DFT results

InGaYN₃ (Cm) was studied in PET-OMAD-S (machine-learned potential), where its bulk modulus equals 138 GPa.
Within PET-OMat-S (machine-learned potential), rutile-type silicon(IV) oxide is found to have a bulk modulus of 266 GPa. In the lab, SiO2 (P42/mnm) shows a bulk modulus of 313 GPa (rutile type, single crystal, single-crystal XRD compression).
ZrHfN (Pm) was studied in PET-OMat-S (machine-learned potential), where its bulk modulus equals 182 GPa.
Co₆LiB₄ (P6̄m2) was studied in MACE-MPA-0 (machine-learned potential), where its bulk modulus equals 216 GPa.
AlSc₅N₆ (C2/m) was studied in DFT-PBEsol, where its bulk modulus equals 217 GPa.
ordered W₀.₅Mo₀.₅RuCo₂ (Amm2) was studied in PET-OMat-S (machine-learned potential), where its bulk modulus equals 255 GPa.
AgAu₃ (Pm3̄m) (on the lattice of Au3Zn) was studied in PET-OMat-S (machine-learned potential), where its bulk modulus equals 151 GPa.
Within DFT-r2SCAN, Ga₃PAsSb (P3m1) is found to have a bulk modulus of 67 GPa.
Within DFT (LDA), germanium(IV) oxide (Pa3̄) (on the lattice of RuO2) is found to have a bulk modulus of 196 GPa. When unstrained GeO2 (rutile, P42/mnm) is measured, the bulk modulus is 265 GPa (single crystal, isothermal, K' assumed 4, diamond anvil cell XRD).
Within DFT-PBEsol, tetragonal lead(II) titanate is found to have a bulk modulus of 80 GPa. Experiment gives it a bulk modulus of 88 GPa (tetragonal perovskite, single crystal, Brillouin light scattering).
Within SevenNet-l3i5 (machine-learned potential), fcc elemental ruthenium is found to have a bulk modulus of 319 GPa. When Ru (phase not stated) is measured, the bulk modulus is 314.7 GPa (single crystal, 73 K, Reuss value from single-crystal elastic constants).
Within MACE-MPA-0 (machine-learned potential), ordered CuIn₀.₅Al₀.₅O₂ (P3̄m1) (on the lattice of Cu2InGaO4) is found to have a bulk modulus of 115 GPa.
Within MACE-MPA-0 (machine-learned potential), rock-salt BaTe (Fm-3m) is found to have a bulk modulus of 31 GPa. Measurements on it find a bulk modulus of 30.5 GPa (NaCl type, mean cation polyhedral modulus, equals crystal's by symmetry).
Ga₂InPAs₂ (I4̄m2) was studied in MACE-MPA-0 (machine-learned potential), where its bulk modulus equals 64 GPa.
Within DFT (LDA), bcc molybdenum is found to have a bulk modulus of 294 GPa. As measured, Mo (Im-3m) has a bulk modulus of 272.5 GPa (bcc).
RhRu₃ (P6̄m2) was studied in DFT-PBE, where its bulk modulus equals 296 GPa.